Compound & Space group & System & Functional & Remark & Highest phonon wavenumber at q = 0 (without LO–TO splitting) [cm-1] & observed \\
\hline
Hf3Zr5N8 & P-6m2 & P-6m2 order with 38% unlike pairs & MACE-MPA-0 (machine-learned potential) & without LO-TO splitting & 606 & - \\
molybdenum disulfide & - & nanosheet, -1.6% uniaxial strain in its plane, at right angles to a shortest lattice vector & DFT (PBEsol) & without LO-TO splitting & 475 & - \\
hcp ruthenium & P63/mmc, no. 194 & - & PET-MAD-S 1.6 (machine-learned potential) & without LO-TO splitting & 228 & - \\
Li6CTe & P-6m2, no. 187 & - & PET-OMat-S (machine-learned potential) & without LO-TO splitting & 559 & - \\
Cs2PtCl4 & P4/mmm & - & DFT (PBEsol) & without LO-TO splitting & 330 & - \\
GeTiO3 & Amm2, no. 38 & - & MACE-MPA-0 (machine-learned potential) & without LO-TO splitting & 621 & - \\
WSSe & - & sheet, -2% biaxial strain in its plane & r2SCAN meta-GGA & without LO-TO splitting & 427 & - \\
ThAu2 & P6/mmm & - & DFT (PBEsol) & without LO-TO splitting & 146 & - \\
ZrPtSi & F-43m & - & DFT (PBE) & without LO-TO splitting & 256 & - \\
Cd2ZrSnO6 & P4/mmm, no. 123 & - & MACE-MPA-0 (machine-learned potential) & without LO-TO splitting & 758 & - \\
silicon disulfide & P21/c, no. 14 & +1% biaxial strain in the (100) plane & revPBE+D3(BJ) & without LO-TO splitting & 595 & unstrained SiS2 (bulk chain structure of edge-sharing tetrahedra, Ibam): highest zone-centre phonon 630 cm⁻¹ (Raman) \\
Zn2BVO6 & R3, no. 146 & - & PET-OMat-S (machine-learned potential) & without LO-TO splitting & 1088 & - \\